Calculations on monoclinic Cd2Sn4S3Se3 (No. 10) with DFT (PBE) (remark: doubtful: it includes the strain energy of another functional's geometry) yield a formation energy per atom of -0.4 eV/atom.
With DFT (r2SCAN), we obtain for Cd3S2Se (Imm2) a formation energy per atom of -0.8 eV/atom.
Calculations on rhombohedral Ga2Al3P4As (No. 160) with PET-OMat-S (machine-learned potential) yield a formation energy per atom of -0.5 eV/atom.
Calculations on monoclinic W3GeSi5 (No. 5) with LAK (remark: doubtful: it includes the strain energy of another functional's geometry) yield a formation energy per atom of 0.0 eV/atom.
Calculations on rhombohedral SnMgTiTe4 (No. 160) with DFT (LDA) (remark: doubtful: it includes the strain energy of another functional's geometry) yield a formation energy per atom of -0.4 eV/atom.
Calculations on a freestanding sheet of monoclinic HfTaSe4 (No. 10) (number of layers: 1) with optB88-vdW (remark: doubtful: it includes the strain energy of another functional's geometry) yield a formation energy per atom of -1.0 eV/atom.
With WC, we obtain for trigonal TaMo3N4 (No. 164) (remark: doubtful: it includes the strain energy of another functional's geometry) a formation energy per atom of -0.9 eV/atom.
With DFT (r2SCAN), we obtain for monoclinic SiGeCO6 (No. 3) (remark: doubtful: it includes the strain energy of another functional's geometry) a formation energy per atom of -1.8 eV/atom.
With DFT (PBE), we obtain for tetragonal MgNi2O4 (No. 88) a formation energy per atom of -1.3 eV/atom.
With MACE-MPA-0 (machine-learned potential), we obtain for monoclinic FeCoNi (No. 12) a formation energy per atom of 0.0 eV/atom.
Calculations on orthorhombic TaNb2N3 (No. 38) with DFT (r2SCAN) yield a formation energy per atom of -1.3 eV/atom.
Calculations on rhombohedral ScIn2GaO6 (No. 146) with DFT (r2SCAN) yield a formation energy per atom of -2.4 eV/atom.
Calculations on monoclinic NaLiGe2Si2N6 (No. 8) with PET-OMAD-S (machine-learned potential) yield a formation energy per atom of -0.8 eV/atom.
With PBE+D3(BJ), we obtain for monoclinic PdTaNbS6 (No. 8) a formation energy per atom of -0.9 eV/atom.
With DFT (PBEsol), we obtain for MnP-type PtGe (Pnma) a formation energy per atom of -0.5 eV/atom. As measured, it has a formation enthalpy of -91 kJ/mol (by direct synthesis calorimetry).
With DFT (PBEsol), we obtain for orthorhombic TiMoP2 (No. 44) a formation energy per atom of -1.0 eV/atom.